Simulation summary

## tetragonal tungsten silicide, biaxially strained by -2.25% in the (100) plane
PET-OMat-S (machine-learned potential) results
remark: without LO-TO splitting
ω$_{max}$(Γ): 469 1/cm
measured: WSi2 (I4/mmm): highest zone-centre phonon 450 cm⁻¹ (film, Raman scattering)

## sodium bismuth disulfide (NaBiS$_{2}$) (space group Cmmm, orthorhombic)
PBE results
density ρ: 5.055 g cm⁻³
mean NN distance: 2.834 angstrom
cell parameter a: 8.207 angstrom
b: 11.48 angstrom
lattice parameter c: 8.255 angstrom

## Fe$_{5}$CuSe$_{6}$ (space group R$\bar{3}$, rhombohedral), biaxially strained by +1.5% in the (0001) plane
MACE-MPA-0 (machine-learned potential) results
V/N: 16.5 Å³/atom

## CuPt-ordered InGaSb2 (space group R3m), -0.75% biaxial strain in the (0001) plane
r2SCAN results
lowest ω$_{opt}$(Γ) (< 0 if imaginary): 42.19 1/cm

## Tl2Te5 (space group I4/m), +0.8% biaxial strain in the (110) plane
PET-OMat-S+D3(BJ) (machine-learned potential) results
elastic strain energy: 0.621 meV per atom
mean biaxial stress (tension positive): 0.364 GPa

## ZrNi$_{3}$Si$_{8}$ (space group C222, orthorhombic)
PBE results
remark: doubtful: it includes the strain energy of another functional's geometry
enthalpy of formation: -0.06 eV/atom

## LuAl$_{3}$O$_{6}$ (space group R3, rhombohedral)
PBEsol results
hole effective mass m$_{h}$* harmonically averaged over directions: 2.377 m_e

## Zn4S3Te (space group Cm), -2% biaxial strain in the (001) plane
PBE results
elastic strain energy: 5.971 meV per atom
mean biaxial stress (tension positive): -2.216 GPa

## diyttrium triselenide (Y$_{2}$Se$_{3}$), 2D sheet
PBE results
ionization potential: 6.65 eV

## La2Ag3Cu3Al4 (space group Amm2), +0.8% uniaxial strain along [010]
r2SCAN results
V/N: 18.6 Å³/atom

## RuNiAl$_{2}$ (space group P4/mmm, tetragonal), -1% [100] uniaxial strain
WC results
N(E) within ~0.2 eV of E$_{F}$: 0.359 states/eV per atom
avg. Fermi velocity v$_{F}$: 5.241 10⁵ m/s
elastic strain energy: 0.795 meV per atom
longitudinal stress in uniaxial tension (+) or compression (−): -2.351 GPa

## cubic strontium difluoride (space group Fm$\bar{3}$m, cubic)
r2SCAN+rVV10 results
lowest ω$_{opt}$(Γ) (< 0 if imaginary): 235.8 1/cm

## Ti$_{2}$CN (space group P4/mmm, tetragonal), under 6 GPa
PBEsol results
cell parameter a: 2.982 angstrom
lattice parameter c: 4.222 angstrom
density ρ: 5.383 g cm⁻³
mean NN distance: 2.109 angstrom
shortest N–neighbor distance in the first coordination shell: 2.109 angstrom
largest N–ligand distance in the first coordination shell: 2.111 angstrom

## diamond cubic elemental tin
LDA results
N(E) within ~0.2 eV of E$_{F}$: 0.059 states/eV per atom
Voigt–Reuss–Hill shear modulus: 23.69 GPa
Hill Young's modulus E$_{H}$: 60.63 GPa
C$_{11}$: 68.00 GPa
C$_{12}$: 34.71 GPa
C$_{44}$: 30.01 GPa
measured: C11 69 GPa (gray tin, 300 K), C12 29.3 GPa (semiconducting form), C44 36.2 GPa (gray tin); Sn (I41/amd): shear modulus 18 GPa, Young's modulus 55 GPa (298 K)

## HfTa$_{2}$Nb$_{2}$C$_{5}$ (space group R$\bar{3}$m, rhombohedral), biaxially strained by -4.5% in the (0001) plane
PBE results
cell parameter a: 3.047 angstrom
lattice parameter c: 40.32 angstrom
density ρ: 12.08 g cm⁻³
mean NN distance: 2.204 angstrom
shortest Hf–neighbor distance in the first coordination shell: 2.254 angstrom
largest Hf–ligand distance in the first coordination shell: 2.254 angstrom

## layered perovskite Sr2MoO4 (space group I4/mmm), at 4 GPa
LAK results
N(E) within ~0.2 eV of E$_{F}$: 0.315 states/eV per atom